| Formula | Symmetry | Case | Theory | Remark | Result | measured |
|---|---|---|---|---|---|---|
| MgMnZn6 | Amm2 | (010) surface, 12.4 Å film | AM05 | doubtful: it includes the strain energy of another functional's geometry | surface energy σ 1.59 J m-2 | - |
| NiCu2Sn4 | #166 | - | PET-OMat-S (machine-learned potential) | - | softest optical mode frequency at q = 0 (negative if unstable) 58.03 cm-1 | - |
| Rh | - | substitutional magnesium, substituted fraction x = 1/27 | optB88-vdW | doubtful: it includes the strain energy of another functional's geometry | energy of substitution -0.80 eV | - |
| YHf3N4 | #194 | neutral hafnium monovacancy (site 2 of 2), 48 atoms/cell | r²SCAN-L | - | N(E) within ~0.4 eV of EF 0.258 states/eV per atom | - |
| Pb3ZnSTe3 | #38 | - | HSEsol | - | calculated Eg^dir 1.183 eV; hole effective mass mh* harmonically averaged over directions 0.504 m_e | - |
| SmScO3 | #62 | - | r²SCAN | - | cell volume per atom 12.7 A^3/atom | volume 12.70 Å³/atom (diffraction) |
| (11-20)-oriented CuGaTe2 surface | #156 | 6.4 Å thick | LDA | - | electron affinity χ 4.52 eV | - |
| ordered HgS0.25Se0.25Te0.5 | #121 | neutral tellurium monovacancy, 32 atoms/cell | HISS | - | calculated largest energy gap near the Fermi level 0.660 eV; calculated ε(lowest unoccupied) − ε(highest occupied) 0.660 eV | - |